Calculated properties

ZrMoS4 (space group Pm), -1.5% biaxial strain in the (001) plane by GFN1-xTB (tight binding) (remark: doubtful: it relaxed to a cell whose proportions differ from the given one's by over 8%) → calculated bandgap 0.1 eV
Au$_{2}$HfRb$_{2}$S$_{4}$ (space group C222) by HISS+SOC → calculated bandgap 2.2 eV
antifluorite Ca$_{2}$Sn, under uniaxial strain of -2% in the [001] direction by HSE → calculated bandgap 1.0 eV; vs measured: unstrained Ca2Sn (Pnma): band gap = 0.9 eV (298 K, from conductivity slope or optical absorption edge, not stated which)
CdPbS$_{2}$ (space group R$\bar{3}$m) by HISS → calculated bandgap 1.8 eV
BiSb$_{3}$SeTe$_{5}$ (space group R3m) by GGA-PBEsol → calculated bandgap 0.1 eV
SrLiAs (space group P63/mmc) by HSE → calculated bandgap 1.9 eV
A15 Fe (space group Pm$\bar{3}$n) by WC → calculated bandgap 0.0 eV; vs measured: Fe (Im-3m): band gap = 0 eV (a metal, no gap)
Ge$_{2}$HfO$_{8}$Zr (space group I$\bar{4}$m2), (100) plane strained biaxially by +3% by ωB97X → calculated bandgap 11.0 eV
AsCo$_{2}$S$_{2}$Sb (space group P2$_{1}$) by HSE → calculated bandgap 1.5 eV
MgO$_{3}$Si ilmenite, +4.5% [11$\bar{2}$0]/[0001] shear strain by HSE → calculated bandgap 8.1 eV; vs measured: unstrained MgO3Si (enstatite, Pbca): band gap = 8.8 eV (300 K, normal-incidence specular reflectance)
AuCu$_{2}$Rh (space group P4/mmm) by HISS (remark: doubtful: it relaxed to a cell whose proportions differ from the given one's by over 8%) → calculated bandgap 0.0 eV
OSb$_{2}$Sr$_{4}$ (space group I4mm) by HSE → calculated bandgap 1.5 eV
CaMgTe$_{2}$ (space group R$\bar{3}$m), biaxially strained by -3.6% in the (0001) plane, cell otherwise fixed by ωB97X → calculated bandgap 6.5 eV
Mg$_{3}$S$_{2}$Se (space group R3m) by GGA-PBEsol → calculated bandgap 2.7 eV
Mg3BeTe4 (space group P-43m) by r2SCANh → calculated bandgap 3.4 eV
B$_{2}$BaRh$_{3}$ (space group P6/mmm), (0001) plane strained biaxially by -1% by r²SCAN → calculated bandgap 0.0 eV
As$_{3}$GaIn$_{4}$P$_{2}$ (space group R3m), 3 GPa by SG4 → calculated bandgap 0.0 eV
AgGa$_{2}$Zr (space group P4/mmm), (001) plane strained biaxially by +1.5% by r²SCAN → calculated bandgap 0.0 eV
IrTi$_{3}$Zr$_{2}$ (space group R$\bar{3}$m) by HISS → calculated bandgap 0.0 eV
Cs2SrMg2S4 (space group C2/m) by HSE → calculated bandgap 3.7 eV
F$_{2}$O$_{6}$SeTeTl$_{2}$ (space group Pm) by HSE → calculated bandgap 2.6 eV
Mo$_{2}$Si$_{3}$Ti (space group Amm2), under uniaxial strain of -0.75% in the [010] direction by r2SCAN+SOC → calculated bandgap 0.0 eV
BaSr (space group Cmmm) by DFT-LDA → calculated bandgap 0.0 eV
AlCdSbSe (space group R3m) by M06-2X → calculated bandgap 3.3 eV